DFT results

compound, symmetry, measured, method, V/N [Å³ per atom]
intermetallic MnAuZn4, P6/mmm, -, r²SCAN, 15
Pd2CuAg, R-3m, -, r²SCAN, 15
nickel fluoride (NiF2), Pbcn, NiF2 (P42/mnm): volume = 11.11 Å³/atom (diffraction), r2SCAN+U, 11
intermetallic YSc2Ga, Cmcm, -, r²SCAN, 24
Tl2NpO4, I4/mmm, -, r2SCAN+U, 19
CrRh3Pt12, P4/mmm, -, r²SCAN, 15
HfTiTe3, P21/m, -, r2SCAN+rVV10, 26
Sc4Hf3TiN8 (scandium hafnium titanium nitride), R-3m, -, r²SCAN, 11
KAgPtF6 (potassium silver platinum fluoride), P-31c, -, r²SCAN, 15
hexagonal close-packed lithium, -, "volume = 21.34 Å³/atom (78 K, diffraction)", r²SCAN, 21
Rb2AlH5 (rubidium aluminum hydride), P4/mmm, -, r²SCAN, 17
SrIrGa, P4/nmm, -, r²SCAN, 24
Nb3Se5 (niobium selenide), P1, -, r²SCAN, 21
intermetallic Hf4CuAu, P4/mmm, -, r²SCAN, 19
C6H10N20O6, P-1, "volume = 9.89 Å³/atom (173 K, diffraction)", r2SCAN+rVV10, 10
intermetallic FeCoGa, I4mm, -, r²SCAN, 12